Computed values

Ca3Al2Si3O12 (Ia-3d) by r2SCANh -> low-frequency dielectric constant 8.4; vs experiment: static permittivity 8.53 (grossular, 298 K)
rutile TiO2 (P42/mnm) by HSEsol -> low-frequency dielectric constant 203.0; vs experiment: static permittivity 114 (rutile, powder state)
wurtzite ZnO (P63mc) by revPBE -> low-frequency dielectric constant 11.1; vs experiment: static permittivity 8.5 (wurtzite, 298 K)
corundum-type Mg4Ta2O9 (P-3c1) by r2SCAN+rVV10 -> low-frequency dielectric constant 11.7; vs experiment: static permittivity 14 (ceramic, at microwave frequency)
scheelite-type NaIO4 by DFT (LDA) -> low-frequency dielectric constant 10.2; vs experiment: static permittivity 6.3 (scheelite structure, polycrystal, 298 K)
green phase BaGd2CuO5 by revPBE -> low-frequency dielectric constant 28.4; vs experiment: static permittivity 16 (ceramic, microwave frequency)
Li2MoO4 (R-3) by DFT-PBEsol -> low-frequency dielectric constant 5.5; vs experiment: static permittivity 5.61 (ceramic, microwave, cold sintered, 95.7% dense)
dolomite (CaMg(CO3)2) by revPBE+D3 -> low-frequency dielectric constant 7.9; vs experiment: static permittivity 6.8 (dolomite)
BaMgF4 (Cmc21) by B3LYP -> low-frequency dielectric constant 12.1; vs experiment: BaMgF4 (Cmc21): static permittivity 10 (film)
ferroelectric LiNbO3 (R3c) by hybrid DFT (HSE06) -> low-frequency dielectric constant 35.2; vs experiment: static permittivity 28 (single crystal, 298 K, component along modulating field)
KF (Fm-3m) by revPBE -> low-frequency dielectric constant 7.7; vs experiment: static permittivity 5.5 (NaCl type, infrared reflectivity oscillator fit)
wolframite-type MgMoO4 by revPBE+D3 -> low-frequency dielectric constant 15.2; vs experiment: MgMoO4 (C2/m): static permittivity 7.07 (ceramic, microwave frequency)
ZrTe3O8 (Ia-3) by DFT (LDA) -> low-frequency dielectric constant 69.7; vs experiment: static permittivity 67.5 (ceramic, at 4 GHz)
chalcopyrite ZnSiP2 (I-42d) by BLYP -> low-frequency dielectric constant 12.7; vs experiment: static permittivity 11.52 (average over crystal directions)
triclinic ZnMoO4 by PBE+U -> low-frequency dielectric constant 9.2; vs experiment: static permittivity 8.67 (ceramic, microwave frequency)
rhombohedral KIO3 (R3m) by r2SCAN0 -> low-frequency dielectric constant 9.4; vs experiment: KIO3 (P1): static permittivity 16.85 (298 K, at 2 MHz)
rock-salt SrO (Fm-3m) by r2SCANh -> low-frequency dielectric constant 16.3; vs experiment: static permittivity 13.3 (cubic)
1T-ZrS2 by RPBE (remark: it relaxed far from the starting structure) -> low-frequency dielectric constant 32.8; vs experiment: static permittivity 34.5 (in the basal plane, infrared reflectivity)
α-TeO2 (P41212) by DFT (r2SCAN) -> low-frequency dielectric constant 20.7; vs experiment: static permittivity 23.44 (paratellurite, single crystal, 300 K)
LiMgVO4 (Cmcm) by BLYP -> low-frequency dielectric constant 10.0; vs experiment: static permittivity 9.1 (microwave dielectric measurement)
orthorhombic LiCuVO4 by PBE+D3 -> low-frequency dielectric constant 14.6; vs experiment: static permittivity 7.4 (single crystal, along a, 2 K, linear background of quasi-static polarisation loops)
B4C (Cm) by PBE0 -> low-frequency dielectric constant 7.5; vs experiment: B4C (rhombohedral, R-3m): static permittivity 10
CdSb (Pbca) by DFT (r2SCAN) -> low-frequency dielectric constant 29.8; vs experiment: static permittivity 16.4
rock salt CaSe (Fm-3m) by r2SCAN+D3 -> low-frequency dielectric constant 10.7; vs experiment: static permittivity 7.8